According to rev-vdW-DF2, CdI2-type hafnium ditelluride has an average volume per atom of 31 Å^3/atom.
According to vdW-DF-cx, BaMnNiSbAs [C222_1, #20] has a density of states within about 0.4 eV of the Fermi energy of 0.693 states/eV per atom, a spin polarization near EF of 6.11 % and a maximum site-projected spin moment of 3.021 μB.
According to PBEsol, GaAlB2Sb4 [Cm, #8] has an enthalpy of formation of 0.2 eV/atom.
According to HSE06, Cu3AlGa2S6 [C2/m, #12] has a Γ-point frequency of the computational cell's topmost phonon branch of 436.3 cm^-1 and an alloy formation enthalpy from the R-3m parent compounds CuGaS2 and CuAlS2 of 1.200 meV per atom.
At the PET-MAD-S 1.6 (machine-learned potential) level, MgCdHgSe3 [Imm2] (remark: without LO-TO splitting) shows a highest-frequency Γ mode without LO–TO splitting of 288 cm^-1.
According to HSE12, Nb4W [I4/m, #87] (+1.5% (001) biaxial strain) has a calculated band gap of 0.0 eV.
According to PBEsol, LaTaN2O [Pmc2_1, #26] has a total (electronic + ionic) dielectric constant of 89. In the lab, LaTaN2O (alloy, C2/m) shows a static permittivity of 200.
According to BEEF-vdW, Ba2RuRhGe2 [P-4m2, #115] has a minimum optical phonon frequency ω_min at the Γ point (imaginary modes negative) of 68.29 cm^-1.
At the r2SCAN level, cesium lead iodide [I4/mcm, #140] shows an enthalpy of formation of -1.3 eV/atom. Experimentally, CsPbI3 (Pnma) has a formation enthalpy of -538.9 kJ/mol (solution calorimetry in DMSO).
At the WC level, Ga2BAs3 [I-4m2, #119] (+3% biaxial strain parallel to (001), zero out-of-plane strain) shows a calculated band gap of 0.4 eV.
At the LDA level, Al2Y [I4/mmm, #139] (remark: doubtful) shows a Fermi-surface average of vF of 5.012 10⁵ m/s.
According to r2SCAN, RhAlCu4 [P4/mmm, #123] has a density of states within about 0.2 eV of the Fermi energy of 0.463 states/eV per atom, a ħω_p (directional average) of 5.367 eV, a Drude ħω_p (ab-plane component) of 5.557 eV, a c-axis Drude plasma frequency of 4.967 eV, a product of resistivity and electron mean free path, averaged over directions of 10.43 10⁻¹⁶ Ω m² and a basal-plane resistivity scaling figure of merit (ρ0λ) of 9.577 10⁻¹⁶ Ω m².